DFT-r2SCAN gives In6SbAs5 [P3m1] (-1% uniaxial strain along [0001]) an atomic volume of 29.5 A^3/atom. PET-OMat-S (machine-learned potential) predicts that ordered In0.4Al0.6Bi [R3m] (remark: without LO-TO splitting) has a highest Γ-point phonon frequency of 271 cm⁻¹. DFT-PBEsol gives Fe2PBi [P-6m2] (at 5 GPa) a calculated band-gap energy of 0.00 eV. DFT-r2SCAN gives ordered Ta1.5Nb0.5TiC3 [C2] (at 5 GPa) a DOS within ~0.4 eV of E_F of 0.291 states/eV per atom. PBE+U predicts that NiBi2O4 [P4_2/mbc] has a lattice parameter a of 8.513 Å and a lattice parameter c of 6.377 Å. DFT-r2SCAN gives Hf2TiN3 [C2/c] a DOS within ~0.4 eV of E_F of 0.367 states/eV per atom. DFT-HSE06 gives La2RuMnO6 [Fm-3m] a calculated band-gap energy of 0.00 eV. MACE-MPA-0 (machine-learned potential) predicts that ordered W0.5Mo0.5O2 [P-42_1m] (remark: doubtful: it relaxed to a cell whose proportions differ from the given one's by over 8%) has a shear modulus (VRH average) of 68.35 GPa, an aggregate Young's modulus Y (VRH) of 184.7 GPa, an elastic constant C11 of 232.1 GPa, an elastic constant C12 of 171.8 GPa, an elastic constant C13 of 182.3 GPa and an elastic constant C33 of 389.0 GPa. DFT-PBE predicts that rutile titania has a mass density of 4.140 g/cm³, a mean NN distance of 1.960 Å, a lattice parameter a of 4.647 Å, a lattice parameter c of 2.968 Å and an average nearest-neighbor distance at the 6-coordinate Ti site of 1.975 Å. Experiment gives it a density of 4.25 g/cm³ (rutile) and a = 4.594 Å (rutile). SevenNet-l3i5 (machine-learned potential) gives Ca5OSe4 [I4/mmm] (remark: without LO-TO splitting) a highest Γ-point phonon frequency of 383 cm⁻¹. SevenNet-0 (machine-learned potential) gives SrBi2Ta2O9 [I4/mmm] (at 4 GPa) an atomic volume of 13.4 A^3/atom. Experiment gives SrBi2Ta2O9 (I4/mmm) at ambient pressure a volume of 13.85 Å³/atom (diffraction). DFT (LDA) predicts that tetradymite-type Sb2SeTe2 has a ΔE_f of -0.18 eV per atom. HSE06@PBE gives Si2GeSn [P-4m2] (-1% uniaxial strain along [001]) a calculated minimum direct band gap of 0.783 eV. rVV10 gives WMoSTe3 [P3m1] (+1.2% shear strain between [11-20] and [0001]) (remark: without LO-TO splitting) a highest Γ-point phonon frequency of 360 cm⁻¹. DFT-PBEsol predicts that La2FeScO6 [P4/mmm] (at 10 GPa) has a DOS within ~0.2 eV of E_F of 0.359 states/eV per atom and a DOS spin polarization near E_F of -78.29 %. revPBE predicts that PtNiSi [F-43m] (at 5 GPa) has a calculated band-gap energy of 0.00 eV. In the lab, PtNiSi (P-62m) at ambient pressure shows a band gap of 0 eV (metallic, no gap). DFT-PBE predicts that TiYAl2O6 [P4/mmm] (at 20 GPa) has an atomic volume of 9.1 A^3/atom. DFT-PBEsol gives ordered In0.5Ga0.5P [P3m1] (-2.4% biaxial strain in the (0001) plane) (remark: doubtful) a static k value of 12.9. DFT-PBE predicts that Ag3Au3Sn2 [R3m] has a ΔE_f of -0.06 eV per atom. SevenNet-0 (machine-learned potential) gives Cd4ZnO5 [R-3m] a bulk modulus K of 142 GPa. DFT-PBE predicts that an ultrathin sheet of HfPtS4 (+1.5% biaxial strain in its plane) has an electron affinity (EA) of 5.19 eV. SevenNet-l3i5 (machine-learned potential) gives Bi2OSeCl2 [P-4m2] a lowest q = 0 optical phonon frequency ν_opt (minus sign if imaginary) of -109.4 cm⁻¹. DFT-HSE06 predicts that InGaAl2Se6 [Cm] has a calculated band-gap energy of 1.33 eV. RPBE gives rhombohedral indium(III) oxide (remark: doubtful: it includes the strain energy of another functional's geometry) an energy per atom referenced to the Pbcn structure of -26.63 meV per atom.